Computed values

- Hf3NbCN3 (space group Pm-3m): r²SCAN (remark: without LO-TO splitting) highest-frequency Γ mode without LO–TO splitting 597 cm⁻¹
- PbGe8Si3 (space group P3m1), +1.5% shear strain between [1-100] and [11-20]: GGA-PBEsol (remark: without LO-TO splitting) highest-frequency Γ mode without LO–TO splitting 378 cm⁻¹
- TaKF6 (space group R-3): GGA-PBEsol (remark: without LO-TO splitting) highest-frequency Γ mode without LO–TO splitting 683 cm⁻¹
- Pt4S3Se3Te2 (space group P3m1), on the lattice of Hf4S3Se3Te2: rVV10 (remark: without LO-TO splitting) highest-frequency Γ mode without LO–TO splitting 286 cm⁻¹
- L12 Pd3V, +1.5% axial strain in the [111] direction: GGA-PBEsol (remark: not the ground state; without LO-TO splitting) highest-frequency Γ mode without LO–TO splitting 228 cm⁻¹
- Al5CuPt2 (space group Pm): MACE-MPA-0 (machine-learned potential) (remark: doubtful: it relaxed to a cell whose proportions differ from the given one's by over 8%; without LO-TO splitting) highest-frequency Γ mode without LO–TO splitting 377 cm⁻¹
- GaMnGe (space group P4/nmm), -3.6% equibiaxial strain in (100): PET-OMat-S (machine-learned potential) (remark: without LO-TO splitting) highest-frequency Γ mode without LO–TO splitting 290 cm⁻¹
- CuAuBa2 (space group R3m), -1.2% axial strain in the [1-100] direction: GGA-PBEsol (remark: without LO-TO splitting) highest-frequency Γ mode without LO–TO splitting 153 cm⁻¹
- tetragonal scheelite VBiO4 (space group I4_1/a): HSE (remark: without LO-TO splitting) highest-frequency Γ mode without LO–TO splitting 857 cm⁻¹; vs experiment: VBiO4 (monoclinic fergusonite-type (scheelite-derived), C2/c): highest zone-centre phonon 830 cm⁻¹ (single crystal, 300 K, Raman spectroscopy)
- NbO (space group Pm-3m), +3% equibiaxial strain in (110): r²SCAN (remark: without LO-TO splitting) highest-frequency Γ mode without LO–TO splitting 468 cm⁻¹
- Al3Co4Si (space group P4/mmm): HSE (remark: doubtful; without LO-TO splitting) highest-frequency Γ mode without LO–TO splitting 388 cm⁻¹
- Ga2AuPt3Mg4 (space group C2): PET-OMAD-S (machine-learned potential) (remark: without LO-TO splitting) highest-frequency Γ mode without LO–TO splitting 291 cm⁻¹
- Zr4InGeN2 (space group P-6m2): GGA-PBEsol (remark: without LO-TO splitting) highest-frequency Γ mode without LO–TO splitting 532 cm⁻¹
- SnPb2I6 (space group C2/m): DFT-LDA (remark: without LO-TO splitting) highest-frequency Γ mode without LO–TO splitting 135 cm⁻¹
- La4PAsSb2 (space group P2/m), -0.5% uniaxial strain along [001]: GGA-PBEsol (remark: without LO-TO splitting) highest-frequency Γ mode without LO–TO splitting 208 cm⁻¹
- zinc-blende CdSe (space group F-43m), +3% strain along the [110] axis, no transverse cell relaxation: bond-order (force field) (remark: without LO-TO splitting) highest-frequency Γ mode without LO–TO splitting 218 cm⁻¹; vs experiment: unstrained CdSe (zincblende, F-43m): zone-centre TO phonon 169 cm⁻¹ (300 K)
- ordered Sc2P0.5As0.5Bi (space group P2/m), under an applied pressure of 0.5 GPa: MACE-MPA-0 (machine-learned potential) (remark: without LO-TO splitting) highest-frequency Γ mode without LO–TO splitting 308 cm⁻¹
- Pb3BaSe4 (space group Cmmm): r²SCAN (remark: without LO-TO splitting) highest-frequency Γ mode without LO–TO splitting 153 cm⁻¹
- AlIn3Sc3N7 (space group R3m): r²SCAN (remark: without LO-TO splitting) highest-frequency Γ mode without LO–TO splitting 663 cm⁻¹
- NbMoW10 (space group P-1): GGA-PBEsol (remark: without LO-TO splitting) highest-frequency Γ mode without LO–TO splitting 270 cm⁻¹
- NbHf (space group Fd-3m): r²SCAN (remark: without LO-TO splitting) highest-frequency Γ mode without LO–TO splitting 163 cm⁻¹
- In3Ga2As4P (space group R3m): GGA-PBEsol (remark: without LO-TO splitting) highest-frequency Γ mode without LO–TO splitting 320 cm⁻¹
- Cs3ClI2 (space group P-3m1): GGA-PBEsol (remark: without LO-TO splitting) highest-frequency Γ mode without LO–TO splitting 110 cm⁻¹
- ordered Rb0.5Cs0.25K0.25AgTe (space group C2/m): PET-OMat-S (machine-learned potential) (remark: without LO-TO splitting) highest-frequency Γ mode without LO–TO splitting 135 cm⁻¹
- HgRb2O2 (space group I4/mmm), -1% equibiaxial strain in (110): GGA-PBEsol (remark: without LO-TO splitting) highest-frequency Γ mode without LO–TO splitting 622 cm⁻¹
- SnNiO3 (space group R-3), -1.5% axial strain in the [11-20] direction: GGA-PBEsol (remark: without LO-TO splitting) highest-frequency Γ mode without LO–TO splitting 591 cm⁻¹
- rhombohedral V2O3, -2.4% equibiaxial strain in (10-10): r²SCAN (remark: without LO-TO splitting) highest-frequency Γ mode without LO–TO splitting 590 cm⁻¹
- Al2Ti5 (space group C2/m), under an applied pressure of 6 GPa: GGA-PBEsol (remark: without LO-TO splitting) highest-frequency Γ mode without LO–TO splitting 348 cm⁻¹
- ordered In0.5Al0.5Sb (space group R3m): DFT-LDA (remark: without LO-TO splitting) highest-frequency Γ mode without LO–TO splitting 323 cm⁻¹
- LiSc2In (space group Cmcm): GGA-PBEsol (remark: without LO-TO splitting) highest-frequency Γ mode without LO–TO splitting 359 cm⁻¹
- GaAlAs2 (space group P21/m): PET-OMAD-S (machine-learned potential) (remark: without LO-TO splitting) highest-frequency Γ mode without LO–TO splitting 345 cm⁻¹
- Cu2TeF6 (space group R-3): r2SCAN+D3(BJ) (remark: without LO-TO splitting) highest-frequency Γ mode without LO–TO splitting 422 cm⁻¹